First-principles data

With DFT-r2SCAN, we obtain for PtPdSi in P4/nmm ((1+1) SL) a bulk elastic modulus of 199 GPa.
With DFT-r2SCAN, we obtain for ordered InAs0.5P0.5 in P4/nmm ((2+2) SL) a bulk elastic modulus of 76 GPa.
Calculations on MoWNi6 in P4/mmm (1 + 1 superlattice) with MACE-MPA-0 (machine-learned potential) yield a bulk elastic modulus of 214 GPa.
Experimentally, HfB2 (P6/mmm) has a bulk modulus of 282 GPa (powder, radial X-ray diffraction under pressure). Calculations on AlB2-type hafnium diboride with DFT-HSE06 yield a bulk elastic modulus of 261 GPa.
Calculations on Ir3Cd3Nb2 in R-3m ((1+1) SL) with PET-OMat-S (machine-learned potential) yield a bulk elastic modulus of 172 GPa.
Calculations on Nb2S3 in P21/m with PET-MAD-S 1.6 (machine-learned potential) yield a bulk elastic modulus of 87 GPa.
Calculations on TiNbCu4Al2 in P4/mmm (1 + 1 superlattice) with MACE-MPA-0 (machine-learned potential) yield a bulk elastic modulus of 138 GPa.
With DFT-PBEsol, we obtain for C15 Cr2Hf a bulk elastic modulus of 206 GPa.